Calculated properties

MgTl2SiTe4 (space group I-42m), +3% uniaxial strain along [100], other dimensions held by AM05 -> calculated E$_{g}$ 0.63 eV
bcc Ta, +2.4% strain applied along the [111] axis by WC -> calculated E$_{g}$ 0.00 eV [observed: unstrained Ta (Im-3m): band gap 0 eV (a metal, no gap)]
CdSe (space group P4$_{2}$/mnm), in the CdS lattice by r²SCAN -> calculated E$_{g}$ 1.50 eV [observed: unstrained CdSe (P63mc): band gap 1.73 eV (bulk)]
InAg$_{2}$Lu (space group I4/mmm) by HISS -> calculated E$_{g}$ 0.00 eV
CaCl2-type GeO$_{2}$, under 4.5 GPa pressure by WC -> calculated E$_{g}$ 1.94 eV [observed: GeO2 (rutile, P42/mnm) at ambient pressure: band gap 4.68 eV (10 K, optical absorption)]
In$_{3}$Ni$_{2}$ (space group P$\bar{3}$m1), ε$_{biax}$ = +2% in the (11$\bar{2}$0) plane, all other strains zero by WC -> calculated E$_{g}$ 0.00 eV
Al$_{6}$N$_{5}$P (space group P31m), ε$_{biax}$ = +2.4% in the (0001) plane, all other strains zero by GGA-PBEsol -> calculated E$_{g}$ 2.81 eV
Ga$_{2}$SrO$_{4}$ (space group C2) by r2SCAN+D3(BJ) -> calculated E$_{g}$ 3.61 eV [observed: Ga2SrO4 (phase not stated): optical gap 4.7 eV (optical absorption)]
LuTeCl (space group P4/nmm), on the lattice of CeTeCl by HSE03 -> calculated E$_{g}$ 1.38 eV
ZnO (space group P6$_{3}$/m) by GW (G0W0 from HSE06) -> calculated E$_{g}$ 3.41 eV [observed: ZnO (wurtzite, P63mc): band gap 3.2 eV]
B$_{3}$N$_{2}$P (space group I$\bar{4}$m2) by GGA-PBEsol -> calculated E$_{g}$ 1.12 eV
In$_{4}$Sc$_{3}$Lu (space group I4/mmm) by HSE -> calculated E$_{g}$ 0.00 eV
HfTiB4 (space group Immm) by PBEsol+DMFT -> calculated E$_{g}$ 0.00 eV
Sn$_{2}$SrCs$_{2}$S$_{4}$ (space group C2/m) by DD-r2SCANH -> calculated E$_{g}$ 1.88 eV
Sb$_{2}$SnSe$_{5}$ (space group P1), ε$_{biax}$ = -2.4% in the (001) plane, all other strains zero by HSE06+D3(BJ) -> calculated E$_{g}$ 2.00 eV
Au$_{5}$Sr (space group P6/mmm), in the SrPt$_{5}$ lattice by HSE -> calculated E$_{g}$ 0.00 eV